DFT results

Formula	Space group	Case	Functional	Remark	Result	experimental value
Pd2TeSeS2	P21	at 2 GPa	DFT-PBE	-	density of electronic states g(E) within roughly 0.4 eV on either side of the Fermi level 0.387 states/eV per atom	-
ordered Hf$_{0.4}$Zr$_{0.6}$S$_2$	-	sheet, -2.4% biaxial strain in its plane	DFT (r2SCAN)	-	ionization potential 6.59 eV	-
Sn$_3$Se$_4$S$_2$	-	sheet	GLLB-SC	doubtful	effective mass of electrons 0.36 m_0	-
fcc Fe	Fm-3m	-	AM05	not the ground state; doubtful	volume 9.8 Å3/atom	volume 11.58 Å³/atom (diffraction)
ZnAlGaSe$_4$	I$\bar{4}$	-	DFT (r2SCAN)	-	hole conductivity effective mass (directional harmonic mean) 0.404 m_0	-
MnCo2Ge	Fm-3m	-	DFT-PBE	-	density of electronic states g(E) within roughly 0.2 eV on either side of the Fermi level 0.333 states/eV per atom; average v$_F$ 4.952 10⁵ m/s; spin polarization near E$_F$ 96.36 %; largest single-site spin moment (m$_{max}$) 2.973 Bohr magnetons	ordered moment 3.6 μB (L21, for Mn)
HfNb	R$\bar{3}$m	-	DFT-PBE	-	density of electronic states g(E) within roughly 0.2 eV on either side of the Fermi level 1.476 states/eV per atom; average v$_F$ 4.741 10⁵ m/s	-
Na$_2$TaNbP$_4$	C2/m	-	PET-OMat-S (machine-learned potential)	-	lowest zone-center optical phonon frequency (negative if imaginary) 56.68 cm⁻¹	-
PtNiGeSi	Pmn21	-	PET-OMat-S (machine-learned potential)	without LO-TO splitting	highest Γ-point phonon frequency 429 cm⁻¹	-
Sc$_2$Fe$_3$Ga	P6$_3$/mmc	-	PW91	-	density of electronic states g(E) within roughly 0.4 eV on either side of the Fermi level 0.916 states/eV per atom; spin polarization near E$_F$ -28.60 %; largest single-site spin moment (m$_{max}$) 1.760 Bohr magnetons	-
GeBiSbTe4	R3m	-	DFT (LDA)	-	formation energy -0.01 eV/atom	-
In$_4$PAsSb$_2$	R3m	-1.5% biaxial strain in the (0001) plane	DFT-PBE	-	strain energy 4.224 meV per atom; mean in-plane stress (negative in compression) -1.429 GPa	-
Cd$_6$S$_3$Se$_2$Te	P3m1	+0.75% biaxial strain in the (0001) plane	SevenNet-l3i5 (machine-learned potential)	-	strain energy 0.747 meV per atom; mean in-plane stress (negative in compression) 0.551 GPa	-
Hg$_2$Zn$_3$SeTe$_4$	Imm2	+3% biaxial strain in the (001) plane	HSEsol	-	calculated smallest direct gap 0.962 eV	-
FeCo2NiB2	Cm	-1% biaxial strain in the (001) plane	DFT-PBE	-	d$_{max}$ from Ni to its first coordination shell 2.732 angstrom; ε$_{zz}$ (z normal to the (001) plane) 1.078 %	-
NaInTe$_2$	I4/mcm	at 1 GPa	PBE+D3(BJ)	-	hole conductivity effective mass (directional harmonic mean) 0.446 m_0	-